Simulation summary

formula & symmetry & system & lab value & theory & remark & result \\
\hline
AgHF$_{2}$ & R$\bar{3}$m & - & - & SevenNet-l3i5 (machine-learned potential) & - & incompressibility 42 GPa \\
rhombohedral LaAlO3 & R-3c & at 2 GPa & LaAlO3 (R-3c) at ambient pressure: volume = 11.05 Å³/atom (diffraction) & PBE & - & average volume per atom 11 Å³/atom \\
NaAuF$_{4}$ & I4/mcm & - & volume = 13.90 Å³/atom (diffraction) & SevenNet-l3i5 (machine-learned potential) & - & average volume per atom 15 Å³/atom \\
La2YLuO6 & P3m1 & - & - & MACE-MPA-0+D3(BJ) (machine-learned potential) & - & average volume per atom 15 Å³/atom \\
Ta2O5 & C2/m & -1.5% biaxial strain in the (001) plane, other dimensions held & - & LDA & - & conduction-band effective mass 0.42 m_e \\
ilmenite-type NaBiO$_{3}$ & - & - & a = 5.567, c = 15.989 Å (neutron powder diffraction), density = 6.5 g/cm³ (given as relative density) & PBE & - & cell length a 5.673 Å; c lattice constant 16.28 Å; mass density 6.146 g cm⁻³; average nearest-neighbor distance 2.182 Å \\
NaTaO$_{3}$ & R$\bar{3}$ & - & - & PBE & doubtful & directional harmonic mean hole mass ⟨1/m$_{h}$*⟩⁻¹ 2.315 m_e \\
ScSbO$_{4}$ & Cmmm & - & - & PBE & without LO-TO splitting & highest-frequency Γ mode without LO–TO splitting 731 cm-1 \\
Cu$_{2}$HgSiS$_{4}$ & I$\bar{4}$ & lattice parameters set to Cu$_{2}$HgSiSe$_{4}$ values & - & PBE & - & average nearest-neighbor distance 2.364 Å; average nearest-neighbor distance at the 4-coordinate S site 2.491 Å \\
Pd & Fm-3m & - & volume = 14.75 Å³/atom (diffraction) & AM05 & - & average volume per atom 15 Å³/atom \\
SiSn & P3m1 & -1.5% biaxial strain in the (0001) plane, other dimensions held & - & PBEsol & - & strain energy per atom 6.640 meV atom⁻¹; average of the two in-plane principal stresses (tension taken as positive) -2.557 GPa \\
Pb2HfSnO6 & Pmm2 & - & - & r2SCAN & doubtful: it includes the strain energy of another functional's geometry & E$_{f}$ -2.3 eV atom⁻¹ \\
HfZr2TiO8 & P2 & +0.75% shear strain between [010] and [001] & - & PBEsol+U & - & conduction-band effective mass 0.81 m_e \\
WSnO4 & Pnna & - & volume = 13.65 Å³/atom (diffraction) & PBEsol & - & average volume per atom 14 Å³/atom \\
AuAgGa$_{4}$ & Pmn2$_{1}$ & - & - & PBEsol & - & cell length a 3.565 Å; b-axis lattice constant 7.005 Å; c lattice constant 8.447 Å; mass density 9.190 g cm⁻³; average nearest-neighbor distance 2.644 Å \\
VTaC$_{2}$ & P4/mmm & - & - & PBE & - & density of states within about 0.2 eV of the Fermi energy 0.510 states/eV per atom; mean Fermi velocity ⟨v$_{F}$⟩ 5.154 10⁵ m/s; VRH shear modulus G 217.1 GPa; E$_{Hill}$ 527.3 GPa; elastic stiffness coefficient c$_{11}$ 598.0 GPa; elastic stiffness coefficient c$_{12}$ 211.3 GPa \\